Calculated properties

BaTi2AlO6 [Cm, monoclinic], [001] axis strained uniaxially by +2% | r2SCAN | largest spin moment on one atom: 0.773 μB | energy relative to the unstrained cell: 4.024 meV/atom | uniaxial stress, positive in tension: 6.021 GPa
RbRuF6 [R-3m] | AM05 | largest spin moment on one atom: 1.528 μB
HfTi2VO8 [C222, orthorhombic], biaxial ε_∥ = -0.8%, (100) plane | HSE06 | largest spin moment on one atom: 0.950 μB
wolframite-type nickel(II) molybdate [P2/c, monoclinic], [010] axis strained uniaxially by -0.8% | r2SCAN | largest spin moment on one atom: 1.636 μB | energy relative to the unstrained cell: 0.421 meV/atom | uniaxial stress, positive in tension: -1.419 GPa [experimental value: unstrained NiMoO4 (C2/m): ordered moment = 1.62 μB (for Ni, 1.5 K, neutron powder diffraction)]
Tl2MnSiTe4 [I-42m, tetragonal] | LDA | largest spin moment on one atom: 4.637 μB
trimanganese silicide [Pm-3n, cubic] | PBEsol | largest spin moment on one atom: 0.531 μB | Poisson's ratio (Hill average): 0.315 | longitudinal speed of sound in a polycrystal: 7.492 km/s | transverse speed of sound in a polycrystal: 3.895 km/s | elastic Debye temperature: 590.7 K [experimental value: Mn3Si (DO3, Fm-3m): ordered moment = 0.19 μB (for Mn, A,C site)]
Y2Mn2Ga2C [C2/m, monoclinic] | optB88-vdW (remark: doubtful: the result may owe much to the strain of another method's geometry) | largest spin moment on one atom: 1.977 μB
RbKMnF6 [F-43m, cubic], up-up-down-down magnetic structure | r2SCAN | largest spin moment on one atom: 2.780 μB | energy relative to the parallel start: -0.377 meV per Mn atom
CsK2RhO2 [I4/mmm, tetragonal], biaxial ε_∥ = +2%, (001) plane | PBEsol | largest spin moment on one atom: 1.298 μB | energy relative to the unstrained cell: 2.568 meV/atom | mean in-plane stress, positive in tension: 0.935 GPa
ScMnCl5 [C2/c, monoclinic], up-up-down-down magnetic structure | HSEsol | largest spin moment on one atom: 4.275 μB | energy relative to the parallel start: -1.055 meV per Mn atom
infinite-layer GdNiO2 | HSEsol | largest spin moment on one atom: 6.972 μB
Ce2Pt4ZnSn3 [P-4m2, tetragonal] | PBEsol | largest spin moment on one atom: 0.684 μB | density of states within about 0.2 eV of the Fermi level: 2.261 states/eV per atom | spin polarisation near the Fermi level: 68.43 %